Simulation summary

We ran r²SCAN on monoclinic La<sub>3</sub>B<sub>2</sub>N<sub>3</sub> (#8) and found that its volume per atom is 16.1 Å3/atom. We ran r²SCAN+rVV10 with independent particles and HSE06's gap, at 589 nm on In3Ta3O6(BO3)2 (P-62m) and found that its birefringence Δn at 589 nm for a photon energy below the direct gap is 0.041 and its n at 589 nm (for ħω < direct E<sub>g</sub>) is 2.40. We ran r²SCAN+D4 on triclinic AlGeTe<sub>3</sub> (#2) and found that its net spin moment is 0.00 μB per atom. When α-ZnP<sub>2</sub> is calculated with r²SCAN (remark: without LO-TO splitting), the highest Γ-point phonon frequency is 481 cm⁻¹. We ran r²SCAN on orthorhombic KGaO<sub>2</sub> (#46) and found that its volume per atom is 15.4 Å3/atom. Experimentally, KGaO2 (Pbca) has a volume of 15.07 Å³/atom (diffraction). When Na3TlGeO4 (P212121) is calculated with LDA, the volume per atom is 16.2 Å3/atom. When RbSr3SbO6 (R-3c) is calculated with r²SCAN, the calculated density is 5.38 g/cc, the ΔE vs. competing phases is 61 meV per atom and the cohesive energy is 4.78 eV atom⁻¹. When orthorhombic CsGeBr<sub>3</sub> (#36) is calculated with at 0 K, r²SCAN, the maximum clamped Pockels coefficient r^S is 5.13 pm/V, the largest n³r at constant strain is 33.7 pm/V and the max. n³r^S/ε (ε parallel to the field) is 2.86 pm/V. When monoclinic ScI<sub>3</sub>Cl<sub>2</sub> (#12) is calculated with r²SCAN+rVV10, the volume per atom is 32.6 Å3/atom. We ran r²SCAN, from the optical spectrum on hexagonal LiCdGa (#194) and found that its ħω_p (Drude) is 6.53 eV. We ran r²SCAN on NaAgSc2S4 (C2/m) and found that its static k value is 22.2. When orthorhombic YPoSe (#71) is calculated with r²SCAN+rVV10, for the best-conducting or the mean polarisation, the lowest plasmon energy for the electric field along the most conductive direction or averaged over directions is 15.88 eV.